SrAgSF (Cmme) / r²SCAN / mean atomic volume 20 Å³ per atom
Y3InZrN4 (P4/nmm) / r²SCAN / mean atomic volume 16 Å³ per atom
ThIrP (P6_3/mmc) / r²SCAN / crystallographic density D_x 12.62 g cm⁻³ / E_compound − E_competing phases 18 meV atom⁻¹ / cohesive energy 6.87 eV per atom / DOS at the Fermi level 0.44 per eV per atom
TlTeF5 (Pbcm) / r²SCAN / formation energy -2.2 eV per atom
Nb3Os (Fm-3m) / r²SCAN / formation energy -0.3 eV per atom
AcPt3Zn2 (P6/mmm) / PBE / formation energy -0.8 eV per atom
ordered Ba0.5Ca0.5MgSi (P4/nmm) / PBE / mean atomic volume 26 Å³ per atom
calcite-type indium orthoborate (R-3c) / HSE06 / theoretical E_g 4.8 eV; vs expt.: band gap 5.4 eV (powder)